At the rev-vdW-DF2 level, Ge₄SSe₃ (Pm, monoclinic) (biaxially strained by -2.4% in the (001) plane) shows a unit-cell edge length a of 4.284 Å, a lattice parameter b of 3.746 Å, a c lattice constant of 10.99 Å, a density of 5.266 g/cm^3, an average nearest-neighbor distance of 2.527 Å and a shortest Ge–neighbor distance in the first coordination shell of 2.444 Å.

When unstrained ZnSnSb2 (I-42d) is measured, a = 6.284, c = 12.556 Å (295 K, powder XRD). When unstrained ZnSnSb2 (chalcopyrite, I-42d) is measured, the density is 5.752 g/cm³ (X-ray). According to GGA-PBEsol, chalcopyrite-type ZnSnSb₂ (uniaxial [001] strain of +1.6%) has a unit-cell edge length a of 6.243 Å, a c lattice constant of 12.82 Å, a density of 5.682 g/cm^3, an average nearest-neighbor distance of 2.681 Å, a shortest Zn–neighbor distance in the first coordination shell of 2.630 Å and a maximum first-shell bond length around zinc of 2.630 Å.

According to GGA-PBE, a sheet of MoReSe4 has a unit-cell edge length a of 3.245 Å, a lattice parameter b of 5.779 Å, an average nearest-neighbor distance of 2.523 Å, an out-of-plane distance between the outermost atoms of 3.578 Å, a shortest Mo–neighbor distance in the first coordination shell of 2.542 Å and a maximum first-shell bond length around molybdenum of 2.606 Å.

At the GGA-PBE level, YW₂Fe₁₀ (Immm, orthorhombic) shows a unit-cell edge length a of 4.702 Å, a lattice parameter b of 8.535 Å and a c lattice constant of 8.622 Å.

At the GGA-PBE level, Ti₃CrGaAl₁₁ (P4mm, tetragonal) shows a unit-cell edge length a of 3.882 Å and a c lattice constant of 16.50 Å.

At the GGA-PBE level, Pb₂Sn₂SeSTe₂ (Pm, monoclinic) shows a unit-cell edge length a of 7.670 Å, a lattice parameter b of 4.425 Å, a c lattice constant of 7.740 Å, a density of 6.820 g/cm^3, an average nearest-neighbor distance of 3.023 Å and a cell angle beta (conventional cell) of 109.3 °.

Experiment gives CsBaI3 (phase not stated) a density of 4.8 g/cm³ (single crystal, Eu-doped). According to r²SCAN, CsBaI₃ (Pnma, orthorhombic) (uniaxial [001] strain of -2.25%) has a unit-cell edge length a of 9.382 Å, a lattice parameter b of 5.374 Å, a c lattice constant of 19.95 Å, a density of 4.297 g/cm^3, an average nearest-neighbor distance of 3.532 Å and a shortest Ba–neighbor distance in the first coordination shell of 3.407 Å.

In experiments on unstrained LiNbO3 (R3c), the density is 4.64 g/cm³ (298 K). In experiments on unstrained LiNbO3 (trigonal R3c), a = 5.147, c = 13.856 Å (298 K). According to GGA-PBE, ferroelectric LiNbO₃ (R3c, rhombohedral) (biaxially strained by +1.5% in the (0001) plane) has a unit-cell edge length a of 5.264 Å, a c lattice constant of 13.89 Å, a density of 4.418 g/cm^3, an average nearest-neighbor distance of 1.937 Å, a shortest Nb–neighbor distance in the first coordination shell of 1.888 Å and a maximum first-shell bond length around niobium of 1.888 Å.

At the GGA-PBEsol level, CuZnO₂ (Cm, monoclinic) (at 12 GPa) shows a unit-cell edge length a of 11.58 Å, a lattice parameter b of 3.061 Å, a c lattice constant of 5.385 Å, a density of 6.267 g/cm^3, an average nearest-neighbor distance of 1.888 Å and a minimum distance from Cu to any other atom of 1.861 Å.

According to GGA-PBE, Cs2AuGaCl6 (Pmn21) (at 4 GPa) has a unit-cell edge length a of 3.799 Å, a lattice parameter b of 9.297 Å, a c lattice constant of 14.79 Å, a density of 4.738 g/cm^3, an average nearest-neighbor distance of 2.554 Å and an average distance from the Ga site to its 6 nearest neighbors of 2.428 Å.

At the GGA-PBEsol level, Cs2BaSnI6 (P4/m) (+0.5% biaxial strain in the (001) plane) shows a unit-cell edge length a of 8.764 Å, a c lattice constant of 6.537 Å, a density of 4.244 g/cm^3, an average nearest-neighbor distance of 3.320 Å, a shortest I–neighbor distance in the first coordination shell of 3.119 Å and a maximum first-shell bond length around iodine of 3.377 Å.

Experimentally, SiC (phase not stated) has a density of 3200 kg/m³ (filament). According to GGA-PBEsol, SiC (P3m1, trigonal) has a unit-cell edge length a of 3.080 Å, a c lattice constant of 12.60 Å, a density of 3.216 g/cm^3 and an average nearest-neighbor distance of 1.886 Å.

At the r²SCAN level, LaYAl₂O₆ (R32, rhombohedral) (uniaxial [0001] strain of +1%) shows a unit-cell edge length a of 5.307 Å, a c lattice constant of 13.03 Å, a density of 5.921 g/cm^3, an average nearest-neighbor distance of 1.990 Å, a shortest Al–neighbor distance in the first coordination shell of 1.892 Å and a maximum first-shell bond length around aluminum of 1.914 Å.

At the LDA level, RuNiSi₂ (P2₁, monoclinic) (biaxially strained by -0.8% in the (100) plane) shows a unit-cell edge length a of 4.573 Å, a lattice parameter b of 4.543 Å, a c lattice constant of 4.502 Å, a density of 7.668 g/cm^3, an average nearest-neighbor distance of 2.349 Å and a shortest Si–neighbor distance in the first coordination shell of 2.328 Å.

According to rVV10, WMo₃S₂Se₆ (P3m1, trigonal) has a unit-cell edge length a of 3.318 Å, a c lattice constant of 25.94 Å, a density of 6.778 g/cm^3 and an average nearest-neighbor distance of 2.527 Å.

At the GGA-PBE level, TiWN (P31m) (-2.4% biaxial strain in the (0001) plane) shows a unit-cell edge length a of 5.016 Å, a c lattice constant of 4.913 Å, a density of 11.44 g/cm^3, an average nearest-neighbor distance of 2.067 Å, a shortest W–neighbor distance in the first coordination shell of 2.060 Å and a maximum first-shell bond length around tungsten of 2.098 Å.

At the GGA-PBEsol level, a two-dimensional crystal of Sn₃ZnO₄ shows a unit-cell edge length a of 4.006 Å, a lattice parameter b of 7.245 Å, an average nearest-neighbor distance of 2.080 Å and an out-of-plane distance between the outermost atoms of 2.383 Å.

According to GGA-PBE, Fe₂WMoO₈ (P2, monoclinic) (biaxially strained by +0.8% in the (010) plane) has a unit-cell edge length a of 4.731 Å, a lattice parameter b of 5.671 Å, a c lattice constant of 5.019 Å, a density of 6.406 g/cm^3, an average nearest-neighbor distance of 1.902 Å and a shortest O–neighbor distance in the first coordination shell of 1.816 Å.

According to LDA, Ti₂NbW₃Al₁₀ (P4mm, tetragonal) (biaxially strained by +1.5% in the (110) plane) has a unit-cell edge length a of 3.838 Å, a c lattice constant of 16.63 Å, a density of 6.848 g/cm^3, an average nearest-neighbor distance of 2.686 Å, a shortest Ti–neighbor distance in the first coordination shell of 2.685 Å and a maximum first-shell bond length around titanium of 2.812 Å.

At the GGA-PBE level, MnFe₄Pd₂Ni₃ (P4mm, tetragonal) shows a unit-cell edge length a of 2.647 Å, a c lattice constant of 17.94 Å, a density of 8.817 g/cm^3, an average nearest-neighbor distance of 2.559 Å, a shortest Fe–neighbor distance in the first coordination shell of 2.511 Å and a maximum first-shell bond length around iron of 2.691 Å.

At the GGA-PBEsol level, SnGeSi4 (Imm2) (+0.5% biaxial strain in the (001) plane) shows a unit-cell edge length a of 4.012 Å, a lattice parameter b of 4.018 Å, a c lattice constant of 16.91 Å, a density of 3.700 g/cm^3, an average nearest-neighbor distance of 2.426 Å and a shortest Ge–neighbor distance in the first coordination shell of 2.418 Å.

Experimentally, V3Fe3C (Fd-3m) has a = 10.897 Å (η carbide, Fe3W3C type, X-ray diffraction). According to GGA-PBE, V₃Fe₃C (Fd3̄m, cubic) has a unit-cell edge length a of 10.76 Å.

At the GGA-PBE level, Nb₆Mn₈Ni₈Si₇ (Fm3̄m, cubic) shows a unit-cell edge length a of 11.34 Å.

At the PBE+U level, LiNiHf₂F₁₁ (C2/m, monoclinic) shows a unit-cell edge length a of 8.859 Å, a lattice parameter b of 6.619 Å, a c lattice constant of 7.778 Å and a cell angle beta (conventional cell) of 116.9 °.